Calculated properties

Crystal  Symmetry  System  Method  Remark  Result  measured
C10Cl8  P2_1/c  -  rVV10  -  computed smallest direct gap 2.074 eV  -
ordered Cd0.25Hg0.5Zn0.25S  P3m1  -  AM05  -  bulk modulus 61 GPa  -
Ta3W2Mo3  Pmmm  +2% biaxial strain in the (001) plane  revTPSS  -  reflectance at 589 nm 55.04 %; refractive index at 193 nm 1.045; extinction coefficient at 193 nm 3.074  -
BaAu3Cu2  P6/mmm  -  PBEsol  -  bulk modulus 100 GPa  -
MoPd4Ag  Pmmm  -  PBEsol  -  density of states within about 0.2 eV of the Fermi level 0.602 states/eV per atom  -
C7H6Cl4N2O2  Cc  at 4 GPa  LDA  -  hole mass (harmonic mean over directions) 5.095 m_e  -
MgZrPt4Ga2  Amm2  -  r2SCAN  -  lattice constant a 7.187 Å; lattice constant b 3.412 Å; lattice constant c 10.75 Å; density 13.04 g/cm³; mean distance to the nearest neighbour 2.612 Å; shortest distance from Zr to its first shell of neighbours 2.857 Å  -
WV2S2Se4  P3m1  +1.5% shear strain between [11-20] and [1-100]  r2SCAN+D3(BJ)  -  net magnetic moment 0.2 μB/atom  -
BaRh3Ge2  P6/mmm  -  PBEsol  -  shear modulus (Hill average) 75.43 GPa; Young's modulus (Hill average) 192.2 GPa; elastic constant C11 220.9 GPa; elastic constant C12 67.04 GPa; elastic constant C13 112.3 GPa; elastic constant C33 276.4 GPa  -
Ti5SnSi2  I4/mcm  -  MS1  doubtful: it includes the strain energy of another functional's geometry  formation energy -0.6 eV/atom  -
IrPt  I4_1/amd  -  LDA  -  volume 14 Å³/atom  -
UPt2In  I4/mmm  +2% biaxial strain in the (001) plane  OFR2  -  net magnetic moment 0.0 μB/atom  -
GdNi5  P6/mmm  -  SevenNet-0 (machine-learned potential)  -  volume 14 Å³/atom  volume 13.79 Å³/atom (diffraction)
ordered CaZr0.5Ti0.5N2  P4mm  -  PBEsol  doubtful  mean electron effective mass 0.29 m_e  -
TiTa2WS8  P2/m  -  rVV10  -  density of states within about 0.4 eV of the Fermi level 0.501 states/eV per atom; shear modulus (Hill average) 30.99 GPa; Young's modulus (Hill average) 76.48 GPa; Poisson's ratio (Hill average) 0.234  -
HfO2  Pmn2_1  +2.25% shear strain between [100] and [010]  r2SCAN  doubtful  hole mass (harmonic mean over directions) 3.226 m_e  -